Simulation summary

formula  symmetry  system  functional  remark  result  observed
α-magnesium pyrovanadate  -  uniaxially strained by -2% along [010]  PET-OMAD-S (machine-learned potential)  -  energy relative to the unstrained cell 1.968 meV/atom; uniaxial stress, positive in tension -2.713 GPa  -
AlFe3Nb2  P4/mmm  -  DFT-LDA  -  net magnetic moment 0.15 μB per atom  -
PtSnTiS6  R3  +2% (0001) biaxial strain  HSE06+D3  -  mean electron effective mass 1.16 electron masses  -
Zr4HfC4As  I4/mmm  -  SCAN  -  density of states within about 0.2 eV of the Fermi level 0.186 states/eV per atom  -
Rb3NbO4  I-42m  +1.5% biaxial strain in the (100) plane  vdW-DF-C09  -  mean electron effective mass 0.56 electron masses  -
FeLaSi3  I4mm  uniaxially strained by -3% along [110]  DFT (r2SCAN)  -  volume 16.6 Å³ per atom  -
MnAu5Ag4  P2/m  -  PET-OMat-S (machine-learned potential)  not the ground state  formation energy -0.07 eV per atom  -
MoS3  P63  -  PBE0  -  calculated smallest direct gap 1.768 eV  -
AlTa2C MAX phase  -  -  optB86b-vdW  -  density of states within about 0.2 eV of the Fermi level 0.346 states/eV per atom  -
Cu4Pd5  I4/mmm  -  EAM (force field)  -  volume 13.6 Å³ per atom  -
Mg2Sc2O5  P63/mmc  -  mTASK  -  mean electron effective mass 0.77 electron masses  -
Nb7In  Cmmm  at 3 GPa  PBEsol+DMFT  -  largest lasting moment of a d shell in the paramagnet 0.075 μB; largest instantaneous moment of a d shell 1.748 μB; mass enhancement of the quasiparticles 1.104  -
NiCoMn5  R3m  +2% (0001) biaxial strain  DFT (r2SCAN)  -  strain normal to the (0001) plane -1.143 %  -
Mn5Si3  P6_3/mcm  -0.5% (0001) biaxial strain  DFT (r2SCAN)  -  lattice constant a 6.644 Å; lattice constant c 4.543 Å; density 6.864 g/cm³; mean distance to the nearest neighbour 2.280 Å; shortest distance from Mn to its first shell of neighbours 2.271 Å; longest distance from Mn to its first shell of neighbours 2.826 Å  unstrained Mn5Si3 (D8_8, P63/mcm): a = 6.91, c = 4.81 Å; unstrained Mn5Si3 (P63/mcm): density 6.02 g/cm³ (X-ray)
Ti3C2N  Immm  -  DFT-LDA  -  density of states within about 0.2 eV of the Fermi level 0.271 states/eV per atom  -
Ga2ZnCuRh4  P4/mmm  -  hybrid DFT (HSE06)  -  density of states within about 0.2 eV of the Fermi level 0.273 states/eV per atom  -
WP  Fm-3m  -  DFT (r2SCAN)  -  calculated band gap 0.00 eV  WP (Pnma): band gap 0 eV (a metal, no gap)
CuCoCaSi2  I-4m2  -  DFT (r2SCAN)  doubtful: a missing or small moment may come from starting with too little spin, or none  formation energy -0.42 eV per atom  -
SnAu2La  R-3m  cell parameters taken from UAu2Sn  DFT (PBEsol)  -  density of states within about 0.4 eV of the Fermi level 0.376 states/eV per atom  -
AlGa2CuO5  P3m1  -  DFT-LDA  doubtful: it includes the strain energy of another functional's geometry  formation energy -2.08 eV per atom  -
Cu2W2NbTa3  Pmm2  -  DFT (r2SCAN)  -  volume 15.9 Å³ per atom  -
CoZr2Sb  P2_1/m  -  DFT (PBEsol)  -  elastic Debye temperature 343.5 K  -
polar orthorhombic zirconia  -  +1.5% (010) biaxial strain  DFT (PBEsol)  -  volume 11.5 Å³ per atom  unstrained ZrO2 (Pca21): volume 11.28 Å³/atom (diffraction)
C10H4P2S2  P21/c  -  r2SCAN+D3(BJ)  -  density 1.574 g/cm³; mean distance to the nearest neighbour 1.309 Å; lattice constant a 4.621 Å; lattice constant b 9.676 Å; lattice constant c 11.90 Å; β of the conventional cell 97.44 °  -